Computed values

At the rVV10 level, ordered Nb₂Te₀.₅S₀.₅ [Imma] shows a formation energy of -0.48 eV/atom. According to AM05, CuNiSn₄ [P4/mmm] (remark: without LO-TO splitting) has a highest zone-center phonon of 183 cm-1. At the DFT (PBEsol) level, Pd₂Ta [Immm] (-2.25% axial strain in the [001] direction) shows a density of states within about 0.2 eV of the Fermi level of 0.588 states/eV per atom, a mean Fermi velocity of 5.361 10⁵ m/s, an energy relative to the unstrained cell of 6.847 meV/atom and a uniaxial stress, positive in tension of -6.628 GPa. At the DFT (r2SCAN) level, BeNaSb [P4/nmm] shows a formation energy of -0.26 eV/atom. According to PET-OMat-S (machine-learned potential), Cd₃Hg₃Se₅Te [P3m1] (-1% (101̄0) biaxial strain) has a volume of 31.0 Å³/atom. At the DFT (PBEsol) level, B₂HfO₆Sr [R3̄c] shows an elastic Debye temperature of 407.4 K. According to WC, Al₂CHf₄N [P3̄m1] has a calculated band gap of 0.00 eV. In the lab, unstrained CGaMo2 (P63/mmc) shows a band gap of 0 eV (a metal, no gap). According to hybrid DFT (HSE06), MAX-phase CGaMo₂ (-2% axial strain in the [11̄00] direction) has a calculated band gap of 0.00 eV. At the MACE-MPA-0 (machine-learned potential) level, GeLi₂PbS₂SeTe [Cm] shows a volume of 24.4 Å³/atom. At the DFT (PBEsol) level, cubic CaZrF6 [Fm-3m] shows a static dielectric constant of 5.8. At the DFT (PBEsol) level, AsLa₂Pd₂Si [P6̄m2] shows a resistivity times mean free path, ρλ (in the basal plane) of 18.16 10⁻¹⁶ Ω m², a resistivity times mean free path, ρλ (along c) of 37.60 10⁻¹⁶ Ω m², a Poisson's ratio (Hill average) of 0.340, a longitudinal speed of sound in a polycrystal of 4.446 km/s, a transverse speed of sound in a polycrystal of 2.192 km/s and an elastic Debye temperature of 262.4 K. According to WC, full-Heusler Fe₂GaV (-0.75% (001) biaxial strain) has a density of states within about 0.2 eV of the Fermi level of 0.145 states/eV per atom.